Computed values

When SiC (F-43m) is measured, the electron mass is 0.32 m_e (3C, conductivity). WC predicts that 3C-carborundum has an effective mass of electrons of 0.29 m_0.
r2SCAN predicts that Au2O (space group Pn-3m) has an arithmetic mean of the Voigt and Reuss shear moduli of 4.97 GPa, a VRH-averaged elastic modulus E of 14.70 GPa, a second-order elastic constant C11 of 119.6 GPa, a second-order elastic constant C12 of 111.5 GPa and a second-order elastic constant C44 of 5.73 GPa.
PBE predicts that CoNiSi2 (space group P21) (+2% uniaxial strain along [001]) has a length of lattice vector a of 4.429 Å, a b lattice parameter of 4.438 Å, a unit-cell edge length c of 4.558 Å, a density of 6.442 g cm⁻³, an average nearest-neighbor distance of 2.342 Å and a minimum distance from Si to its nearest neighbors of 2.327 Å.
PET-MAD-S 1.6 (machine-learned potential) gives ordered Ga₀.₄Al₀.₆P₀.₆As₀.₄ (space group No. 44) a formation energy per atom of -0.6 eV atom⁻¹.
PET-MAD-S 1.6 (machine-learned potential) predicts that Sn₂Si₃CGe₄ (space group No. 160) has an incompressibility of 71 GPa.
Experimentally, unstrained SrF2 (Fm-3m) has a volume of 15.54 Å³/atom (diffraction). PET-OMat-S+D3(BJ) (machine-learned potential) predicts that cubic SrF2 (space group Fm-3m) (-2.25% biaxial strain in the (001) plane) has a cell volume per atom of 16 Å3/atom.
PET-MAD-S 1.6 (machine-learned potential) predicts that NaMgAs (space group No. 129) has a second-order elastic constant C44 of 17.61 GPa, a polycrystalline Poisson's ratio ν (Hill average) of 0.229, an aggregate compressional wave velocity VP of 4.845 km s⁻¹, a polycrystalline shear wave velocity of 2.872 km s⁻¹ and a Debye temperature from elastic wave velocities of 334.3 K.
LDA gives ScTi3C4 (space group Cmmm) (-1.5% biaxial strain in the (010) plane) an electronic density of states near the Fermi level (within about 0.2 eV) of 0.261 states/eV per atom.
revPBE+D3(BJ) predicts that alpha-tin(II) oxide (under biaxial strain of +0.8% in the (001) plane) (remark: without LO-TO splitting) has a highest phonon wavenumber at q = 0 (without LO–TO splitting) of 515 1/cm.
PW91 gives TiFeH₂ (space group No. 51) a magnetic moment per atom of 0.3 μB/atom.
Experimentally, NaTaO3 (phase not stated) has a band gap of 4.0 eV (powder, NiO-loaded photocatalyst). PBEsol gives cubic sodium metatantalate a calculated bandgap of 2.4 eV.
LDA gives WMoTe4 (space group P-6m2) (-1.5% biaxial strain in the (0001) plane, other dimensions held) a calculated bandgap of 0.6 eV.
vdW-DF-cx gives TaVWN₃ (space group No. 38) (remark: doubtful: it includes the strain energy of another functional's geometry) a formation energy per atom of -1.2 eV atom⁻¹.
PBE predicts that a sheet of NbOBrI (strained +0.75% along both in-plane axes) has a valence band maximum below the vacuum level of 5.5 eV.
PBEsol predicts that CuAu-ordered GaSb₀.₅As₀.₅ (under biaxial strain of -1.6% in the (100) plane) has a unit-cell edge length c of 5.807 Å, a density of 5.538 g cm⁻³, an average nearest-neighbor distance of 2.509 Å, a minimum distance from As to its nearest neighbors of 2.475 Å, a longest As bond length in the first coordination shell of 2.495 Å and a strain perpendicular to the (100) plane of 1.064 %.
PET-OMAD-S (machine-learned potential) gives TaW₂ (space group No. 139) a second-order elastic constant C44 of 99.23 GPa, a polycrystalline Poisson's ratio ν (Hill average) of 0.332, an aggregate compressional wave velocity VP of 4.497 km s⁻¹, a polycrystalline shear wave velocity of 2.254 km s⁻¹ and a Debye temperature from elastic wave velocities of 296.9 K.
r2SCAN predicts that In4BrClI2 (space group Cm) (at 0.5 GPa) has a calculated bandgap of 1.4 eV.
PBE predicts that Sr₂PH (space group No. 123) has a cell volume per atom of 25 Å3/atom.
PBEsol gives ordered W₀.₅Mo₀.₅N (space group No. 194) an electronic density of states near the Fermi level (within about 0.4 eV) of 0.362 states/eV per atom and an energy relative to the P3m1 ordering with 12% unlike pairs of -40.11 meV atom⁻¹.
When unstrained GeO2 (rutile, P42/mnm) is measured, the optical gap is 5.35 eV (direct-allowed transition). HSE06@PBE gives GeO2 (space group Cc) (+1.5% biaxial strain in the (001) plane) a calculated direct band gap of 5.145 eV.
GLLB-SC predicts that ordered Mg₀.₂₅Cd₀.₅Hg₀.₂₅Se (space group No. 25) has an effective mass of electrons of 0.11 m_0.
TPSS gives CoSb2 (space group Pnnm) an electronic density of states near the Fermi level (within about 0.2 eV) of 0.296 states/eV per atom.
When PbFCl (P4/nmm) is measured, the band gap is 5.2 eV (single crystal, reflection spectroscopy). revTPSS gives PbFCl (space group No. 216) a calculated direct band gap of 4.317 eV.
r2SCAN gives ordered In₀.₇₅Al₀.₂₅P (space group No. 215) (under biaxial strain of +1.2% in the (001) plane) a min. optical phonon freq. at Γ (imag. as negative) of 70.98 1/cm and a one-third of the trace of the high-frequency dielectric tensor of 8.996.
PBE gives α-calcium metal an electronic density of states near the Fermi level (within about 0.2 eV) of 1.265 states/eV per atom.
SCAN gives Pb₄Nb₂O₉ (space group No. 164) (at 2 gigapascals) an effective mass of electrons of 0.75 m_0.
Tersoff (force field) predicts that SiGe (space group R3m) (-0.5% biaxial strain in the (0001) plane) has a cell volume per atom of 21 Å3/atom.
PBEsol predicts that TcO2 (space group P21/c) has a cell volume per atom of 10 Å3/atom.
PBE+D3(BJ) gives SnZrGe₂Se₈ (space group No. 25) (at 4 gigapascals) a cell volume per atom of 22 Å3/atom.
PBE predicts that In (space group I-43m) (remark: doubtful) has an electronic density of states near the Fermi level (within about 0.4 eV) of 0.462 states/eV per atom.
Experimentally, TiN (Fm-3m) has a bulk modulus of 270 GPa (polycrystal, 298 K). PBE predicts that titanium(III) nitride (TiN) has an incompressibility of 277 GPa.
PBE gives Mn3CuZn4 (space group Im-3m) a cell volume per atom of 14 Å3/atom.